First-principles data

With DFT (PBE), we obtain for RuTiBa$_{2}$O$_{6}$ [Fm$\bar{3}$m] (I4/m starting geometry) (remark: doubtful) a magnetization M of 0.20 Bohr magnetons per atom. With MACE-MPA-0 (machine-learned potential), we obtain for Fe$_{2}$Li$_{2}$PAs [P4mm] a bulk elastic modulus of 70 GPa. Calculations on VPdGeSi [Pm] with PET-OMat-S (machine-learned potential) yield a formation energy per atom of -0.32 eV atom⁻¹. Calculations on wurtzite ZnO [P63mc] (+0.8% uniaxial strain along [1-100]) with DFT (PBE) (remark: without LO-TO splitting) yield a highest-frequency Γ mode without LO–TO splitting of 506 cm^-1. In the lab, ZnO (P63mc) shows a highest zone-centre phonon of 552 cm⁻¹ (the silent B1 mode, at 10 K, by inelastic neutron scattering, on a single crystal). With DFT (PBE), we obtain for tetragonal PbTiO3 [P4mm] (-0.8% uniaxial strain along [001]) a lattice parameter a of 3.848 Å, a cell length c of 4.723 Å, a ρ of 7.198 g cm⁻³, an average nearest-neighbour interatomic distance of 1.994 Å, a distance from titanium to the closest atom in its first coordination shell of 1.747 Å and a largest Ti–ligand distance in the first coordination shell of 1.747 Å. Experimentally, unstrained PbTiO3 (P4mm) has a density of 7.9 g/cm³ (single crystal). Experimentally, unstrained PbTiO3 (tetragonal perovskite, P4mm) has a = 3.899, c = 4.153 Å. Calculations on thortveitite-type indium germanate (uniaxially strained by +2% along [010], zero transverse strain) with rev-vdW-DF2 yield a hole effective mass (harmonic mean over directions) of 1.356 mₑ. With GFN1-xTB (tight binding), we obtain for MoWS$_{2}$Se$_{2}$ [P3m1] (+2.4% equibiaxial strain in (0001)) an energy relative to the unstrained structure of 12.22 meV atom⁻¹ and an average in-plane stress (tensile positive) of 4.283 GPa. Calculations on WTaS$_{2}$Se$_{2}$ [P3m1] (-4.5% equibiaxial strain in (0001)) with PBE+D3(BJ) yield an electronic density of states near the Fermi level (within about 0.2 eV) of 0.526 states/eV per atom, an energy relative to the unstrained structure of 67.24 meV atom⁻¹ and an average in-plane stress (tensile positive) of -13.03 GPa. With PET-OMat-S (machine-learned potential), we obtain for L21 InNi$_{2}$Sc a mean atomic volume of 15.4 Å^3/atom. Calculations on InSbS$_{2}$ [R$\bar{3}$m] with PET-OMAD-S (machine-learned potential) yield a formation energy per atom of -0.30 eV atom⁻¹. With PET-OMAD-S (machine-learned potential), we obtain for a freestanding sheet of molybdenum disulfide (uniaxial strain of +2% parallel to the shortest primitive vector) an energy relative to the unstrained structure of 3.953 meV atom⁻¹ and a uniaxial stress as force per unit width (positive for tension) of 2.240 N/m. With DFT-LDA, we obtain for copper(I) sulfide [Pn$\bar{3}$m] (+3% equibiaxial strain in (001)) a calculated direct band gap of 0.856 eV. Measurements on Cu2S (γ) find a smallest direct gap of 1.7 eV (film, 300 K, transmission and reflection). Calculations on a freestanding sheet of SnTiS$_{2}$Se$_{2}$ with DFT (PBE) yield a work function of 5.95 eV. Calculations on Al$_{2}$ScLaO$_{6}$ [I$\bar{4}$2m] with DFT (PBEsol) yield a hole effective mass (harmonic mean over directions) of 1.008 mₑ. With rev-vdW-DF2, we obtain for Sn$_{2}$Si$_{4}$C$_{3}$Ge$_{3}$ [P3m1] (4 GPa) an electronic density of states near the Fermi level (within about 0.4 eV) of 0.271 states/eV per atom. Calculations on Cd$_{2}$Fe$_{3}$Mn$_{3}$ [P$\bar{6}$m2] with PET-OMat-S (machine-learned potential) yield a bulk elastic modulus of 71 GPa.